DFT results

formula & symmetry & case & theory & remark & result & measured \\
\hline
KNbS2 & P63/mmc & - & r²SCAN+rVV10 & - & average volume per atom 19.9 A^3/atom & volume 19.65 Å³/atom (diffraction) \\
Mg$_4$ZnO$_5$ & C2/m, monoclinic & (31-2) face & r²SCAN & - & ionization potential 5.20 eV & - \\
strontium thioaluminate & Fddd, orthorhombic & - & HSE06 & - & theoretical minimum direct energy gap 4.85 eV; theoretical E$_g$^SOC 4.81 eV & - \\
AgAu$_7$Al$_2$ & I4/mmm, tetragonal & - & r²SCAN & - & ΔE$_f$ -0.21 eV atom⁻¹ & - \\
ZnBeGe$_2$N$_4$ & I-4, tetragonal & - & r²SCAN & - & average volume per atom 10.2 A^3/atom & - \\
Ba$_3$La$_4$O$_9$ & R3, rhombohedral & - & r²SCAN & - & net magnetic moment μ 0.00 μB per atom & - \\
Ni$_3$Fe$_2$(SeO$_3$)$_6$·2H$_2$O & P-1, triclinic & - & r²SCAN+U+rVV10 & - & theoretical E$_g$ (freestanding monolayer) 2.32 eV & - \\
C$_6$ON$_2$S$_4$F & Cmc2$_1$, orthorhombic & - & r²SCAN+rVV10 & the magnetic order is undecided & net magnetic moment μ 0.04 μB per atom & - \\
Fe3Co4In & P4/mmm & - & r²SCAN & - & crystal density 8.75 g/cm^3; decomposition energy (negative if stable) 70 meV per atom; atomisation energy per atom 4.51 eV atom⁻¹; density of states at the Fermi level 0.16 per eV per atom & - \\
palladium(II) selenide & P4$_2$/m, tetragonal & - & r²SCAN & - & G 25 GPa; E-modulus 69 GPa & - \\
MnFe6Ge6 & P6/mmm & - & r²SCAN & - & ΔE$_f$ -0.04 eV atom⁻¹ & - \\
LaMg2H7 & P41212 & (100) surface & r²SCAN & - & ionization potential 5.18 eV & - \\
Ti$_3$CSb & Imma, orthorhombic & - & r²SCAN & - & G 67 GPa; E-modulus 176 GPa & - \\
GdMn$_2$ & R-3m, rhombohedral & - & r²SCAN & the magnetic order is undecided & maximum local moment m$_{max}$ 7.54 μ_B; magnetisation μ$_{0M}$ 0.93 T; abs(P(E$_F$)) 21 %; energy of the lowest non-ferromagnetic order relative to the ferromagnetic state -295 meV per magnetic atom & GdMn2 (MgCu2 type, Fd-3m): saturation magnetisation 0.2 T (0 K) \\
Sr4Ru2O9 & P321 & - & r²SCAN+DMFT at 600 K, paramagnetic & - & largest instantaneous local magnetic moment along one axis from DMFT 2.60 μ_B; maximum single-axis long-lived local moment of the paramagnetic phase from DMFT 2.26 μ_B & - \\
Ba$_2$CeMnO$_5$ & Cmc2$_1$, orthorhombic & - & r²SCAN+U & not an altermagnet & current spin polarization along the optimal direction 0.00 %; maximum altermagnetic splitting ΔE$_{max}$ 0.00 eV; average altermagnetic (AM) splitting of opposite-spin bands 0.000 eV & - \\
La$_3$Co$_2$Ga$_3$ & Cmcm, orthorhombic & (001) face & r²SCAN & - & E$_{surf}$ 0.78 J m-2 & - \\
Pd$_4$AgTe & P2$_1$/m, monoclinic & - & r²SCAN+rVV10 & - & net magnetic moment μ 0.00 μB per atom & - \\
Sr2AsF & Pmmn & - & r²SCAN & - & ΔE$_f$ -2.40 eV atom⁻¹ & - \\
CdAlSbSe & R3m & - & AFQMC on cohesion (against r²SCAN) & - & ΔE$_{coh}$ (AFQMC − DFT) 0.08 eV atom⁻¹ & - \\
Sr$_2$P$_4$O$_{12}$·6H$_2$O & P-1, triclinic & - & HSE06 & - & theoretical electronic band gap 7.46 eV & - \\
MgCu2-type YFe$_2$ & - & - & r²SCAN & - & ΔE$_f$ 0.04 eV atom⁻¹ & - \\
Mg$_3$NF$_3$ & Pm-3m, cubic & - & r²SCAN & - & average volume per atom 10.6 A^3/atom & volume 10.71 Å³/atom (diffraction) \\
thorium monosilicide & Cmcm, orthorhombic & non-spin-polarized & r²SCAN & - & ΔE$_f$ -0.70 eV atom⁻¹ & ThSi (Pnma): formation enthalpy -126 kJ/mol (298 K) \\